Computed values

formula; symmetry; system; experiment; method; average volume per atom [Å³ per atom]
orthorhombic Ge₄Si₃Sn; Amm2; +2.4% isotropic strain within the (001) plane; -; GFN1-xTB (tight binding); 24.6
cubic B₆Cr₁₂Ni₈V₃; Fm3̄m; -; -; DFT-PBE; 10.4
rhombohedral Ga₂HgO₆Sr₂; R3̄m; -; -; DFT-PBEsol; 16.3
hexagonal O₉TlW₃; P6mm; -2.4% isotropic strain within the (101̄0) plane; -; PET-OMat-S (machine-learned potential); 14.1
NaTlSb2Se4; C2/m; -; -; DFT-PBE; 28.4
monoclinic HfO₄Zr; P2₁/m; -0.5% [100] uniaxial strain; -; DFT-PBEsol; 10.9
hexagonal Ba₂Hf₂Se₃Te₃; P6̄m2; external pressure of 2 GPa; -; LAK; 32.1
cubic Ta; Im3̄m; +0.8% [110] uniaxial strain; unstrained Ta (Im-3m): volume = 18.01 Å³/atom (diffraction); BLYP; 18.8